DFT results

Q: What does SevenNet-0 (machine-learned potential) give for ZrMoN2 [P-6m2, hexagonal]?
A: The E_form is -0.88 eV atom⁻¹.

Q: What does r²SCAN give for KMn3TaO9 [Pmn21, orthorhombic]?
A: The net magnetization is 0.64 μ_B/atom.

Q: What does GGA-PBEsol give for W2TaSi6 [Fmmm]?
A: The calculated energy gap is 0.00 eV.

Task: estimate the r²SCAN result for half-Heusler ZrCoBi (uniaxial [001] strain of -0.5%).
Answer: V/N 19.7 Å^3/atom

Q: What does MACE-MPA-0 (machine-learned potential) give for wurtzite HgTe [P63mc] (on the lattice of CdTe)?
A: The G_H is 12.94 GPa, the Young's modulus (Voigt–Reuss–Hill average) is 34.62 GPa, the c11 is 56.40 GPa, the c12 is 31.23 GPa, the c13 is 22.52 GPa and the c33 is 55.99 GPa.
Experimentally, unstrained HgTe (F-43m) has a shear modulus of 14.6 GPa (290 K, Hill average from single-crystal stiffnesses) and a Young's modulus of 39.4 GPa (290 K, Hill average from single-crystal stiffnesses).

Task: estimate the DFT-LDA result for L10 CoPt [P4/mmm, tetragonal] ((001)-layered antiferromagnetic order).
Answer: calculated energy gap 0.00 eV
Experimentally, CoPt (phase not stated) has a band gap of 0 eV (metallic, no gap).

Q: What does GGA-PBEsol give for LiSbTe2 [R-3m, rhombohedral]?
A: The compression modulus is 35 GPa.

Task: estimate the optB88-vdW result for ordered In0.4Ga0.6Sb [Imm2, orthorhombic] (uniaxial [100] strain of -3.6%).
Answer: calculated energy gap 0.00 eV
In experiments on unstrained In0.4Ga0.6Sb (alloy, F-43m), the band gap is 0.4 eV (polycrystal, 300 K, electrical and optical).

Task: estimate the GGA-PBEsol result for rutile HfO2 [P42/mnm] (+3.6% uniaxial strain along [100], other dimensions held).
Answer: strain energy E_s 13.08 meV/atom and uniaxial stress σ (positive in tension) 9.661 GPa

Task: estimate the GFN1-xTB (tight binding) result for SnCSi14 [P-42m].
Answer: compression modulus 94 GPa

Task: estimate the GW (G0W0 from PBE) result for InGa2YN4 [P-42m, tetragonal].
Answer: calculated energy gap 1.64 eV

Q: What does SevenNet-l3i5 (machine-learned potential) give for Hf3InN4 [Pm-3m, cubic]?
A: The softest optical mode frequency at q = 0 (negative if unstable) is 106.7 1/cm.

Q: What does SevenNet-0 (machine-learned potential) give for TaNb2VO10 [Pm, monoclinic]?
A: The V/N is 13.8 Å^3/atom.

Q: What does GGA-PBE give for Ti2V2Pt4B7 [I4/mmm, tetragonal]?
A: The net magnetization is 0.00 μ_B/atom.

Q: What does PET-OMAD-S+D3(BJ) (machine-learned potential) give for beta-bismuth monoiodide [C2/m, monoclinic]?
A: The V/N is 35.7 Å^3/atom.
Experimentally, BiI (C2/m) has a volume of 39.78 Å³/atom (diffraction).

Task: estimate the GGA-PBEsol result for Pb5C3Ge2 [P3m1, trigonal].
Answer: V/N 22.6 Å^3/atom

Task: estimate the DFT-LDA result for Ga2Al2SiO8 [Cm, monoclinic] (+1.5% biaxial strain parallel to (001)).
Answer: hole eff. mass (directional harmonic avg.) 3.453 m_e

Task: estimate the PET-OMAD-S (machine-learned potential) result for TaNb2P3 [Fdd2, orthorhombic] (-0.75% biaxial strain parallel to (001)).
Answer: strain energy E_s 1.877 meV/atom and mean in-plane normal stress in the tension-positive convention -2.563 GPa

Task: estimate the revPBE result for MnSi2 (manganese disilicide) [I4/mcm, tetragonal].
Answer: density of states within about 0.2 eV of the Fermi energy 0.616 states/eV per atom

Task: estimate the HSE result for PbSi5Ge6 [C2, monoclinic].
Answer: calculated direct band gap 1.065 eV

Q: What does HSE06+D3(BJ) give for HgSiNP [P3m1, trigonal] (uniaxial [11-20] strain of +1.5%)?
A: The calculated energy gap is 0.89 eV.

Task: estimate the rev-vdW-DF2 result for Ag2HfMoF12 [Cmmm] (-1% uniaxial strain along [010]).
Answer: V/N 15.5 Å^3/atom

Q: What does HSE give for a sheet of GeSnSe4?
A: The calculated energy gap is 0.90 eV.

Q: What does GGA-PBEsol give for MgGe2TeO6 [Fm-3m, cubic]?
A: The average electron effective mass is 0.32 m_e.

Q: What does PBE+D3(BJ) give for InB4P5 [Cm, monoclinic]?
A: The V/N is 13.6 Å^3/atom.

Q: What does GGA-PBEsol give for MnB2 [P6/mmm] (+2.25% biaxial strain in the (0001) plane)?
A: The density of states within about 0.4 eV of the Fermi energy is 0.262 states/eV per atom, the maximum atom-resolved spin moment is 2.180 Bohr magnetons and the mean in-plane normal stress in the tension-positive convention is 13.60 GPa.
Experiment gives unstrained MnB2 (P6/mmm) an ordered moment of 2.6 μB (powder, for Mn, neutron diffraction).

Task: estimate the MACE-MPA-0 (machine-learned potential) result for HgGaSe2 [I-42m, tetragonal] (remark: without LO-TO splitting).
Answer: highest optical phonon frequency at Γ 210 1/cm

Q: What does PET-MAD-S 1.6 (machine-learned potential) give for K2CdSiSe4 [I-4]?
A: The E_form is -1.03 eV atom⁻¹.

Task: estimate the PET-OMAD-S (machine-learned potential) result for La2Rh2Li [P4/mbm, tetragonal].
Answer: G_H 18.36 GPa, Young's modulus (Voigt–Reuss–Hill average) 50.55 GPa, c11 79.28 GPa, c12 61.33 GPa, c13 55.51 GPa and c33 119.0 GPa

Task: estimate the GGA-PBEsol result for GeS2 (germanium disulfide) [Pa-3, cubic].
Answer: V/N 17.6 Å^3/atom
Experiment gives GeS2 (I-42d) a volume of 22.88 Å³/atom (diffraction).

Task: estimate the GGA-PBE result for ordered Mg0.5Cd0.5S [P3m1, trigonal] (uniaxial [1-100] strain of -1%).
Answer: mean ε_trans 0.344 %

Q: What does GGA-PBEsol give for WMo2 [P-3m1]?
A: The density of states within about 0.2 eV of the Fermi energy is 0.555 states/eV per atom and the ⟨v_F⟩ is 7.614 10⁵ m/s.